DFT results

BiAlO3 (Pcca, orthorhombic) / G0W0 with spin-orbit coupling / theoretical band gap Eg 3.9 eV
wurtzite-stannite Cu2ZnGeS4 / HSE / theoretical band gap Eg 1.8 eV; vs experiment: band gap = 2.2 eV (orthorhombic)
As4Se2S3 (C2/c, monoclinic) / HSE / theoretical band gap Eg 1.4 eV
TaSe (P-6m2, hexagonal) / r²SCAN / theoretical band gap Eg 0.0 eV
CaCu16Hg7Ge8S32 (Cm, monoclinic), spin-restricted / r²SCANh / theoretical band gap Eg 1.1 eV
thortveitite-type Sc2Ge2O7 / HSE / theoretical band gap Eg 6.3 eV
Ga32Al15SbO72 (P3, trigonal) / HSE / theoretical band gap Eg 2.6 eV
Sb4As2Se3 (P-3m1, trigonal) / HSE06+D3 / theoretical band gap Eg 0.0 eV
Ba2SrTeO6 (R-3, rhombohedral) / HSEsol / theoretical band gap Eg 5.5 eV
Y2SiTe (R-3m, rhombohedral) / HSE / theoretical band gap Eg 0.0 eV
SrPb2(BO3)2 (P-3, trigonal) / HSE / theoretical band gap Eg 4.3 eV
Ca24CrRu5O36 (P-3, trigonal) / HSE / theoretical band gap Eg 0.0 eV
Ba8Ag7CuTe8F8 (I-4m2, tetragonal) / HSE / theoretical band gap Eg 2.5 eV
Bi5CuS8 (C2) / HSE / theoretical band gap Eg 0.8 eV
CdZn4Se4S (I-4, tetragonal) / HSE / theoretical band gap Eg 2.4 eV
orthorhombic Bi2SiO5 (Cmc21, orthorhombic) / DD-r²SCANH with spin-orbit coupling / theoretical band gap Eg 4.4 eV
BaTaO2N (P4/mmm) / HSE / theoretical band gap Eg 1.5 eV; vs experiment: BaTaO2N (cubic perovskite, Pm-3m): band gap = 1.7 eV (powder, UV-vis diffuse reflectance)
ZrGe2O6 (Pbcn, orthorhombic) / HSE / theoretical band gap Eg 4.9 eV
GeSiS4 (I-4, tetragonal) / HSE / theoretical band gap Eg 3.5 eV
FeAl15Sn8O32 (P1, triclinic) / HSEsol / theoretical band gap Eg 3.4 eV
Ca7MnRu16O48 (P-31m) / HSE / theoretical band gap Eg 2.1 eV
Fe7Ga (I4/mmm, tetragonal) / r²SCAN / theoretical band gap Eg 0.0 eV
CaSc2Se4 (Fd-3m, cubic) / HSE / theoretical band gap Eg 2.6 eV
Zn31SnO16S16 (C2) / r²SCANh / theoretical band gap Eg 1.5 eV